AlInPAs (P3m1, No. 156), neutral antisite aluminum on the phosphorus sublattice (AlP) (next to 3 Al and 1 In), 36-atom cell, from the pure elements; r2SCAN (remark: doubtful); defect formation enthalpy ΔH_f: 3.71 eV
Al₆TaTi (P4/mmm, No. 123); LAK; density of states within about 0.4 eV of the Fermi energy: 0.281 states/eV per atom
NaAgP₄Bi₂Se₁₂ (P1, No. 1); PBE; average distance between Ag and its 6 nearest neighbours: 3.022 Å
Ge₅SiN₈ (I4̄, No. 82), oxygen substituting for nitrogen (ON) (next to 2 Ge and 1 Si), 6.25% O; r2SCAN; total spin moment per cell: 0.999 μ_B; maximum site-projected spin moment: 0.338 μ_B
WHfLi₂O₆ (R3, No. 146), zinc substituting for lithium (ZnLi) (3-fold site), 1 in 8; PBE; substitution energy: 2.77 eV
ZrN, (10-10) film, about 8 Å thick; rev-vdW-DF2; work function φ: 3.51 eV
Zr2Nb3SiCN3 (Cm); MACE-MPA-0 (machine-learned potential) (remark: doubtful: it relaxed to a cell whose proportions differ from the given one's by over 8%); V/N: 12.8 Å3/atom
Sn₂GeSe₆ (P3̄1m, No. 162), freestanding sheet, 1 layer; PBE; conduction band minimum below the vacuum level: 5.34 eV
A15 triniobium aluminide, tungsten substituting for niobium (WNb), 1 in 24; PBEsol; unit-cell parameter a: 5.132 Å; avg. dopant–NN distance (14 neighbors): 2.955 Å; volume change per atom: -0.443 %
Hg₃O₂Cl₂ (P2₁/c, No. 14), (001) face, 9.6 Å film; HSE06@PBE (remark: doubtful: the cells may differ in a second way, such as a distortion that only some of them made, so their differences needn't come from the stated change); calculated minimum direct band gap: 3.325 eV
Ta₂AsP (Imm2, No. 44), (010) face, 6.8 Å film; PW91; calculated E_g: 0.00 eV
Al₂SeS (P6₃mc, No. 186), freestanding sheet, 3 layers; LDA; calculated E_g: 1.37 eV
HfTi6N7 (I4/mmm), S substituting for N (site 3 of 4), 7.14% S; PBEsol; density of states within about 0.4 eV of the Fermi energy: 0.378 states/eV per atom
scandium orthoaluminate (ScAlO₃) (C2/m, No. 12), (100) face, 12.5 Å film; PBEsol; ionization energy: 6.49 eV
MnNaSb (P4/nmm, No. 129); PBEsol (remark: not the ground state); net magnetic moment μ: 1.23 μB per atom
ilmenite-type LiNbO3 (R-3), (0001) surface, 18.9 Å film; r2SCAN+rVV10; conduction band minimum below the vacuum level: 2.57 eV; vs experimental value: LiNbO3 (R3c): electron affinity 1.5 eV
CaMgS2 (R-3m), (11-20) surface, 7.7 Å film; vdW-DF-cx (remark: doubtful: it includes the strain energy of another functional's geometry); γ_surf: 1.03 J/m^2
rutile SnO2 (P42/mnm), (110) surface, 13.5 Å film; PBEsol; ionization energy: 7.56 eV; vs experimental value: SnO2 (rutile, P42/mnm): ionisation energy 8.5 eV
Y2Sc2AlInN6 (Cm); PBEsol; conduction-band effective mass: 0.33 m0
BiSbTe₃ (R3m, No. 160); PBE+D3(BJ); E_f: -0.18 eV per atom
In₃P₂As (Imm2, No. 44), neutral antisite arsenic on the phosphorus sublattice (AsP), 30-atom cell; PBEsol; calculated occupied-unoccupied gap: 0.197 eV
Pt₃SnS₂Se₆ (P3m1, No. 156), arsenic substituting for selenium (AsSe) (site 6 of 6), 1 in 24; r2SCAN (remark: doubtful: it includes the strain energy of another functional's geometry); substitution energy: 0.54 eV
CoAl7 (P-1), Mn substituting for Co, 1 in 4; PBEsol; unit-cell parameter a: 2.820 Å; unit cell dimension b: 4.726 Å; c-axis lattice parameter: 9.108 Å; avg. dopant–NN distance (12 neighbors): 2.722 Å; volume change per atom: 0.591 %
SnSiO₄ (Pmn2₁, No. 31), (100) face, 4.4 Å film; LDA; conduction band minimum below the vacuum level: 7.16 eV
ZrHfPbBaO₆ (Pmmm, No. 47); MACE-MPA-0 (machine-learned potential) (remark: doubtful: the cell and its end members may not have kept one structure); energy relative to the composition-weighted average of Ba₂HfZrO₆ and Pb₂HfZrO₆ in their P4/mmm forms: -1.369 meV per atom
HfSiC₂ (P3m1, No. 156); PET-MAD-S 1.6+D3(BJ) (machine-learned potential); E_f: -0.20 eV per atom
L12 FeNi₃, (111) face, 8.2 Å film; PBE; density of states within about 0.2 eV of the Fermi energy: 0.843 states/eV per atom; spin polarisation near the Fermi level: -69.33 %; maximum site-projected spin moment: 2.970 μ_B
CsRbK2Nb4O12 (I4/mmm); r2SCAN+rVV10; conduction-band effective mass: 0.42 m0
4H-metallic silver (P6₃/mmc, No. 194), (0001) face, 7.1 Å film; PBEsol; γ_surf: 0.98 J/m^2; vs experimental value: Ag (Fm-3m): mean surface energy 1.14 J/m²
MoSTe (R3m); PBE+D3(BJ); V/N: 20.0 Å3/atom
fluorite-type titanium(II) hydride, niobium substituting for titanium (NbTi), 1 in 8; PBEsol (remark: doubtful: the average over energy may be far from the value at the Fermi level itself, and can even change the other way); density of states within about 0.4 eV of the Fermi energy: 0.465 states/eV per atom
Zn₃Cd₂MgO₆ (P3m1, No. 156), neutral vacant cadmium site (VCd) (site 2 of 2), 36-atom cell, from the pure elements; PBE; defect formation enthalpy ΔH_f: 4.46 eV